DFT results

Compound	Space group	Theory	Volume per atom [Å^3/atom]	experiment
ordered CdSe$_{0.5}$Te$_{0.5}$	P3m1	PET-MAD-S 1.6 (machine-learned potential)	32.0	-
Fe$_3$Co$_2$Ni	Cmmm	GGA-PBEsol	11.1	-
NaNiSe$_2$	C2/c	GGA-PBEsol	20.7	-
ilmenite cadmium metastannate	R$\bar{3}$	MACE-MPA-0 (machine-learned potential)	13.5	-
Fe2ZnGe	P4/mmm	GGA-PBE	12.2	-
V$_2$NbTa$_2$C$_5$	Immm	GGA-PBEsol	10.2	-
Pd	Fm-3m	GGA-PBE	15.3	volume = 14.75 Å³/atom (diffraction)
In$_6$AlGaN$_8$	Cm	SevenNet-0 (machine-learned potential)	14.8	-